First-principles data

According to r²SCAN, B3NO6 [C2] has a shear modulus of 1 GPa and a Young's modulus of 1 GPa.
According to r²SCAN, beta-V3S has a volume of 12.4 Å³ per atom. Experimentally, V3S (I-42m) has a volume of 12.86 Å³/atom (diffraction).